Formula, Symmetry, System, experiment, Method, Remark, Result
SrSnOSe₂, No. 19, -, -, hybrid DFT (HSE06), doubtful: it includes the strain energy of another functional's geometry, formation energy -1.5 eV/atom
Sr₂CdH₆, No. 164, -, -, DFT (r2SCAN), -, hole mass (harmonic mean over directions) 0.425 m_e; shear modulus (Hill average) 33.96 GPa; Young's modulus (Hill average) 82.73 GPa; elastic constant C11 91.66 GPa; elastic constant C12 27.47 GPa
RhPtNiGa, F-43m, -, -, DFT (r2SCAN), -, density of states within about 0.2 eV of the Fermi level 0.980 states/eV per atom; mean Fermi velocity 2.066 10⁵ m/s; spin polarisation near the Fermi level -82.61 %; largest spin moment on one atom 0.875 μB; orbital moment of the most magnetic element 0.039 μB
Ca₂Au₂Cu₃, No. 12, -, -, DFT (r2SCAN), -, lattice constant a 10.04 Å; lattice constant b 4.400 Å; lattice constant c 6.416 Å; density 8.362 g/cm³; mean distance to the nearest neighbour 2.671 Å; β of the conventional cell 111.4 °
Sc₄AgZn₂Al, No. 12, "ordered, space group C2/m", -, BEEF-vdW, -, density of states within about 0.4 eV of the Fermi level 0.848 states/eV per atom
Sc₄In₃N₇, No. 139, at 12 GPa, -, hybrid DFT (HSE06), -, theoretical smallest direct gap 1.614 eV; median energy of the optical transitions 6.713 eV
ZrRh₆Al, No. 123, (001)-plane biaxial strain: +2%, -, DFT (r2SCAN), -, strain normal to the (001) plane -2.289 %
CaHfN2O8, P-3, -, -, mBJ, -, hole mass (harmonic mean over directions) 2.177 m_e
Ag2CdSiS2Se2, C2, +0.8% biaxial strain in the (001) plane, -, DFT (PBEsol), -, theoretical band gap 0.6 eV
Hf₂TaS₅Te, No. 156, (0001)-plane biaxial strain: +1.6%, -, DFT (r2SCAN), -, density of states within about 0.2 eV of the Fermi level 0.359 states/eV per atom
Nb₂W₄C₃N₃, No. 156, -, -, DFT (r2SCAN), -, volume 11 Å³/atom
rutile tin dioxide, -, -, volume 11.97 Å³/atom (diffraction), AM05, -, volume 12 Å³/atom